First-principles data

Calculations on MnFe₂PdCo₂ in P4mm, tetragonal with HSE yield a DOS within ~0.2 eV of EF of 0.288 states/eV per atom, a spin polarization near EF of -26.97 % and a maximum local spin moment of 4.010 μB.

With LDA, we obtain for Cu₃Sn₄GeO₈ in Pm, monoclinic (under 3 GPa pressure) a DOS within ~0.4 eV of EF of 0.405 states/eV per atom, a spin polarization near EF of -19.74 % and a maximum local spin moment of 0.217 μB.

Calculations on ZrTiV3Ni in R3m (on the lattice of ZrTiV3Ir) with HSE yield a DOS within ~0.2 eV of EF of 0.705 states/eV per atom.

Calculations on Ir₃AgCu₂ in P3m1, trigonal (in the Co₃AgCu₂ lattice) with r²SCAN yield an avg. NN distance rNN of 2.497 Å and an average distance from the Ir site to its 12 nearest neighbors of 2.611 Å.

Calculations on Na3CrO4 in I-42m with CHGNet 0.3.0 (machine-learned potential) (remark: without LO-TO splitting) yield a highest phonon wavenumber at q = 0 (without LO–TO splitting) of 624 cm-1.

Calculations on CuAgIrBr₆ in R3, rhombohedral ((0001) biaxial strain, ε = -2.4%) with r2SCAN+D3(BJ) yield a DOS within ~0.2 eV of EF of 0.675 states/eV per atom, a spin polarization near EF of -79.73 %, a maximum local spin moment of 0.394 μB, an energy difference ΔE with respect to the unstrained lattice of 7.766 meV/atom and a mean biaxial stress (tension positive) of -2.108 GPa.

With r²SCAN, we obtain for UGe3 in Pm-3m a DOS within ~0.2 eV of EF of 0.840 states/eV per atom, a ⟨vF⟩ of 3.401 10⁵ m/s, a modulus of rigidity (Hill average) of 63.39 GPa, a Young's modulus (Voigt–Reuss–Hill average) of 160.9 GPa, a single-crystal elastic constant C11 of 180.3 GPa and a single-crystal elastic constant C12 of 83.97 GPa.

With GGA-PBEsol, we obtain for V₃NbMn₄ in Pmmm, orthorhombic an E_f of -0.25 eV per atom.

With r²SCAN, we obtain for Ti2V4Pd3 in Fmm2 a longest V bond length in the first coordination shell of 3.126 Å.

With r²SCAN, we obtain for ZrRuFeAl in F-43m, cubic a DOS within ~0.2 eV of EF of 0.943 states/eV per atom, a ⟨vF⟩ of 2.307 10⁵ m/s, a spin polarization near EF of -83.15 %, a single-crystal elastic constant C11 of 107.7 GPa, a single-crystal elastic constant C12 of 120.3 GPa and a single-crystal elastic constant C44 of 8.07 GPa.

Calculations on CoIrNiSi₆ in P3m1, trigonal with MACE-MPA-0 (machine-learned potential) yield a modulus of rigidity (Hill average) of 44.44 GPa, a Young's modulus (Voigt–Reuss–Hill average) of 122.9 GPa, a single-crystal elastic constant C11 of 229.1 GPa, a single-crystal elastic constant C12 of 138.8 GPa, a single-crystal elastic constant C13 of 144.4 GPa and a single-crystal elastic constant C33 of 264.1 GPa.

With MACE-MPA-0 (machine-learned potential), we obtain for CrCo5Cu2 in I4/mmm a lowest optical phonon frequency at Γ (imaginary shown as negative) of 137.8 cm-1.

With rMS-RPBEl, we obtain for VRh in P4/mmm a calculated band gap of 0.00 eV.

Calculations on Kr in R-3m, rhombohedral with rVV10 yield a volume of 42.2 Å^3/atom.

Calculations on D03 Fe₃Ge with GGA-PBEsol yield a magnetization M of 1.28 μ_B/atom. Experiment gives it a saturation moment per atom of 1.323 μB (saturation magnetisation).

With r²SCAN, we obtain for ordered Y₂Hf₁.₅Zr₁.₅O₉ in Cm, monoclinic a ρ_calc of 6.129 g cm⁻³, an avg. NN distance rNN of 2.089 Å, a unit cell dimension a of 16.76 Å, a b-axis length of 5.849 Å, a c of 9.948 Å and a cell angle beta (conventional cell) of 126.2 °.

Calculations on SrPdCl₆ in R-3, rhombohedral with GGA-PBEsol yield a lowest optical phonon frequency at Γ (imaginary shown as negative) of 74.40 cm-1.

Calculations on LuCoGaO4 in Cm with r2SCAN+rVV10 yield a magnetization M of 0.00 μ_B/atom.

With MEAM (force field), we obtain for V₅Pd in C2/m, monoclinic ((001) in-plane biaxial strain of -2.25%, no out-of-plane cell relaxation) (remark: doubtful: it relaxed to a cell whose proportions differ from the given one's by over 8%) an energy difference ΔE with respect to the unstrained lattice of 18.23 meV/atom and a mean biaxial stress (tension positive) of -9.721 GPa.

With HSE, we obtain for Cs₂RbTaS₂Se₂ in Fmm2, orthorhombic a volume of 38.7 Å^3/atom.

Calculations on alpha-V₂O₅ with AM05 yield a calculated minimum vertical band gap of 1.961 eV. Measurements on it find a smallest direct gap of 2.3 eV (powder, diffuse reflectance).

With MACE-MPA-0 (machine-learned potential), we obtain for Ir₄HgTl₃ in P4/mmm, tetragonal a bulk modulus B0 of 163 GPa.

Calculations on TiGa₃ in Pm-3m, cubic with MACE-MPA-0 (machine-learned potential) yield a modulus of rigidity (Hill average) of 47.90 GPa, a Young's modulus (Voigt–Reuss–Hill average) of 125.1 GPa, a single-crystal elastic constant C11 of 170.9 GPa, a single-crystal elastic constant C12 of 75.39 GPa, a single-crystal elastic constant C44 of 48.01 GPa and a Hill-averaged Poisson ratio of 0.306.

Calculations on MgCdSnPbS₄ in I-4, tetragonal with r²SCAN yield a volume of 29.0 Å^3/atom.